First-principles data

At the r2SCAN level, SnCd₂Pb₂Se₅ (space group P1̄, triclinic) (at 4 GPa) shows a hole effective mass (harmonic mean over directions) of 0.325 m_e.
According to GLLB-SC, Zn₃Cd₃Se₅Te (space group P3m1, trigonal) (+0.8% biaxial strain in the (0001) plane) has a hole effective mass (harmonic mean over directions) of 0.303 m_e.
According to r2SCAN+D3(BJ), C₂N₂O₆S₂ (space group C2/c, monoclinic) (remark: doubtful) has a hole effective mass (harmonic mean over directions) of 6.761 m_e.
At the EV93 level, GaTlLi₂Se₄ (space group I4̄2m, tetragonal) shows a hole effective mass (harmonic mean over directions) of 0.480 m_e.
At the AK13 level, BaCu2GeS4 (space group I-42m) shows a hole effective mass (harmonic mean over directions) of 1.255 m_e and a median energy of optical transitions of 6.414 eV.
According to r2SCAN, VMg₂O₃ (space group Immm, orthorhombic) (+2% uniaxial strain along [010], other dimensions held) has a hole effective mass (harmonic mean over directions) of 3.341 m_e, a maximum local spin moment of 2.530 Bohr magnetons, an E_strain of 3.713 meV per atom and a uniaxial normal stress (compression negative) of 6.397 GPa.
At the mTASK level, beta-iron disilicide (-3% biaxial strain in the (010) plane) shows a hole effective mass (harmonic mean over directions) of 0.298 m_e. As measured, unstrained FeSi2 (Cmce) has a hole mass of 0.9 m_e (multi-band fit to Udono's measured conductivity).
According to r2SCAN+D4, C₄H₈N₁₀O₈ (space group P1̄, triclinic) (at 3 GPa) has a hole effective mass (harmonic mean over directions) of 3.766 m_e.
According to rev-vdW-DF2, ReVMo₂Te₈ (space group Imm2, orthorhombic) (+2% biaxial strain in the (010) plane) (remark: doubtful: the gap is so narrow that the bands may be inverted) has a hole effective mass (harmonic mean over directions) of 1.297 m_e.
At the r2SCAN level, SnGe2O4 (space group Pmc21) shows a hole effective mass (harmonic mean over directions) of 0.888 m_e.
At the rev-vdW-DF2 level, t-selenium (remark: doubtful: it relaxed to a cell whose proportions differ from the given one's by over 8%) shows a hole effective mass (harmonic mean over directions) of 0.251 m_e and a median energy of optical transitions of 2.289 eV. Experiment gives Se (P3121) a hole mass of 1.4 m_e (trigonal, density-of-states).
At the r2SCAN level, KInAs (space group C2/m) shows a hole effective mass (harmonic mean over directions) of 0.732 m_e, a polycrystalline shear modulus in the Voigt-Reuss-Hill approximation of 11.50 GPa, a VRH-averaged elastic modulus E of 30.25 GPa, a Poisson's ratio (Voigt–Reuss–Hill average) of 0.315 and a polycrystalline longitudinal elastic wave velocity vl of 3.240 km s⁻¹.
According to PBEsol+D3(BJ), ordered PbMg₃Se₂Te₁.₅S₀.₅ (space group Fmm2, orthorhombic) (remark: doubtful) has a hole effective mass (harmonic mean over directions) of 1.915 m_e.
According to GLLB-SC, Zn3STe2 (space group P3m1) has a hole effective mass (harmonic mean over directions) of 0.286 m_e.
At the PBEsol level, MoYN₃ (space group Ama2, orthorhombic) shows a hole effective mass (harmonic mean over directions) of 0.823 m_e and a median energy of optical transitions of 4.618 eV.
According to PBEsol, SrB₂O₃F₂ (space group P31m, trigonal) (remark: doubtful) has a hole effective mass (harmonic mean over directions) of 1.757 m_e.
According to v2-sregTM, ordered Mg₀.₂Hg₀.₂Zn₀.₆S (space group Imm2, orthorhombic) has a hole effective mass (harmonic mean over directions) of 0.494 m_e.
According to r2SCAN+D4, fluorine (space group R3̄m, rhombohedral) (at 4 GPa) (remark: doubtful) has a hole effective mass (harmonic mean over directions) of 3.313 m_e.
According to r2SCAN+rVV10, In2ScAl2N5 (space group I-4m2) (on the lattice of In2GaAl2N5) has a hole effective mass (harmonic mean over directions) of 0.866 m_e.
At the r2SCAN level, CuHgO (space group P2₁/m, monoclinic) (remark: doubtful) shows a hole effective mass (harmonic mean over directions) of 0.739 m_e.
At the r2SCAN level, ordered Mg₀.₅Hg₀.₅Se (space group R3m, rhombohedral) shows a hole effective mass (harmonic mean over directions) of 0.200 m_e.
According to PBEsol, GaSiSbN4 (space group R3) has a hole effective mass (harmonic mean over directions) of 1.456 m_e.
At the MS1 level, BaTeBr (space group Immm, orthorhombic) (remark: doubtful) shows a hole effective mass (harmonic mean over directions) of 1.063 m_e.
According to TM, Ge₆S₂SeTe₃ (space group C2/m, monoclinic) (remark: doubtful: the gap is so narrow that the bands may be inverted) has a hole effective mass (harmonic mean over directions) of 0.035 m_e.